Cd2MnS3 (P63mc) (+3% biaxial strain in the (11-20) plane, other dimensions held) was studied in HSE06 (remark: not the ground state), where its lowest q = 0 optical phonon frequency ν_opt (minus sign if imaginary) equals 29.08 1/cm.

Within HSE06, monoclinic InBiF4 (No. 15) (at the lattice parameters of LuInF4) is found to have a lowest q = 0 optical phonon frequency ν_opt (minus sign if imaginary) of -75.59 1/cm.

trigonal Ni2LaSrSb2 (No. 164) was studied in PBEsol, where its lowest q = 0 optical phonon frequency ν_opt (minus sign if imaginary) equals 53.07 1/cm.

rhombohedral TiIn2CaO6 (No. 146) was studied in r²SCAN, where its lowest q = 0 optical phonon frequency ν_opt (minus sign if imaginary) equals 128.0 1/cm, its orientationally averaged electronic relative permittivity ε_r,∞ equals 4.549, its n_avg (long-wavelength limit, mean over directions) equals 2.133 and its birefringence (n_e − n_o) equals -0.079.

Within SevenNet-0 (machine-learned potential), rhombohedral LuLaCdSiO6 (No. 146) is found to have a lowest q = 0 optical phonon frequency ν_opt (minus sign if imaginary) of 99.54 1/cm.

Within SG4, trigonal Al3TlP4 (No. 156) is found to have a lowest q = 0 optical phonon frequency ν_opt (minus sign if imaginary) of 43.25 1/cm.

Within PBEsol, B1 ZnO (uniaxially strained by +0.75% along [001]) is found to have a lowest q = 0 optical phonon frequency ν_opt (minus sign if imaginary) of 208.2 1/cm, an orientation-averaged phonon thermal conductivity at room temperature of 9.065 W/m-K, a 300 K lattice thermal conductivity (LTC) transverse to the c axis of 9.170 W/m-K, a c-axis lattice thermal conductivity at room temperature of 8.855 W/m-K and a direction-averaged lattice contribution to the thermal conductivity at room temperature with every element isotopically pure of 9.181 W/m-K. When unstrained ZnO (P63mc) is measured, the thermal conductivity is 60 W/(m K) (300 K) and the thermal conductivity is 54 W/(m K) (single crystal, along c, 300 K). When unstrained ZnO (wurtzite, P63mc) is measured, the thermal conductivity is 60 W/(m K) (in the basal plane).

Within PBEsol, trigonal ZnCdMgO3 (No. 156) (biaxially strained by -1% in the (0001) plane) is found to have a lowest q = 0 optical phonon frequency ν_opt (minus sign if imaginary) of 47.31 1/cm, an orientation-averaged phonon thermal conductivity at room temperature of 15.25 W/m-K, a 300 K lattice thermal conductivity (LTC) transverse to the c axis of 19.01 W/m-K, a c-axis lattice thermal conductivity at room temperature of 7.717 W/m-K and a direction-averaged lattice contribution to the thermal conductivity at room temperature with every element isotopically pure of 16.16 W/m-K.

Within r²SCAN, tetragonal In4AsPSb2 (No. 82) (uniaxially strained by +1% along [001]) is found to have a lowest q = 0 optical phonon frequency ν_opt (minus sign if imaginary) of 48.51 1/cm.

InGaAsBi (P3m1) was studied in WC, where its lowest q = 0 optical phonon frequency ν_opt (minus sign if imaginary) equals 29.47 1/cm.

Within r2SCAN+D3(BJ), orthorhombic InSbS3 (No. 36) is found to have a lowest q = 0 optical phonon frequency ν_opt (minus sign if imaginary) of 30.15 1/cm.

Within PET-OMAD-S (machine-learned potential), rhombohedral AlZn3Mg2 (No. 166) (under biaxial strain of +1.6% in the (0001) plane, other dimensions fixed) is found to have a lowest q = 0 optical phonon frequency ν_opt (minus sign if imaginary) of 59.15 1/cm.

Within rev-vdW-DF2, monoclinic Ge3S4Se2 (No. 12) is found to have a lowest q = 0 optical phonon frequency ν_opt (minus sign if imaginary) of 57.85 1/cm.

tetragonal AlTlLi2Se4 (No. 82) was studied in vdW-DF-C09, where its lowest q = 0 optical phonon frequency ν_opt (minus sign if imaginary) equals 51.76 1/cm.

Within PBEsol, tetragonal GaIn5Rh4Ru2 (No. 107) (uniaxially strained by +2% along [110]) is found to have a lowest q = 0 optical phonon frequency ν_opt (minus sign if imaginary) of 67.46 1/cm.

tetragonal Ni5SiAs (No. 123) (uniaxial strain ∥ [001]: +1%, transverse dimensions constant) was studied in PET-OMat-S (machine-learned potential), where its lowest q = 0 optical phonon frequency ν_opt (minus sign if imaginary) equals 135.3 1/cm.

Within PBEsol, cubic Ni4CdSc (No. 216) (uniaxially strained by -2% along [001]) is found to have a lowest q = 0 optical phonon frequency ν_opt (minus sign if imaginary) of 128.2 1/cm.

monoclinic CdSrH2O2F2 (No. 6) was studied in SevenNet-0 (machine-learned potential), where its lowest q = 0 optical phonon frequency ν_opt (minus sign if imaginary) equals 62.71 1/cm.

Within HSE06, orthorhombic BiFe2SbO8 (No. 71) (uniaxial strain ∥ [100]: +2.4%, transverse dimensions constant) is found to have a lowest q = 0 optical phonon frequency ν_opt (minus sign if imaginary) of 84.20 1/cm.

InGa3Al2N6 (P-4m2) was studied in PBEsol, where its lowest q = 0 optical phonon frequency ν_opt (minus sign if imaginary) equals 93.21 1/cm, its orientationally averaged electronic relative permittivity ε_r,∞ equals 5.916, its orientation-averaged phonon thermal conductivity at room temperature equals 68.68 W/m-K, its 300 K lattice thermal conductivity (LTC) transverse to the c axis equals 85.03 W/m-K, its c-axis lattice thermal conductivity at room temperature equals 35.98 W/m-K and its direction-averaged lattice contribution to the thermal conductivity at room temperature with every element isotopically pure equals 72.48 W/m-K.

Y2S2BrI (Pmm2) was studied in HSE06+D3(BJ), where its lowest q = 0 optical phonon frequency ν_opt (minus sign if imaginary) equals 41.39 1/cm.

Within GFN1-xTB (tight binding), trigonal Ga6PAs4Sb (No. 156) is found to have a lowest q = 0 optical phonon frequency ν_opt (minus sign if imaginary) of 27.05 1/cm.

Within PET-OMat-S (machine-learned potential), monoclinic ordered Sr0.5Ca0.5O2 (No. 5) (biaxially strained by -3% in the (001) plane) is found to have a lowest q = 0 optical phonon frequency ν_opt (minus sign if imaginary) of 125.3 1/cm, an orientation-averaged phonon thermal conductivity at room temperature of 5.116 W/m-K and a direction-averaged lattice contribution to the thermal conductivity at room temperature with every element isotopically pure of 5.134 W/m-K.

monoclinic ordered Si1.5Ge0.5C3 (No. 8) (biaxially strained by +1.5% in the (100) plane) was studied in r²SCAN, where its lowest q = 0 optical phonon frequency ν_opt (minus sign if imaginary) equals 159.4 1/cm.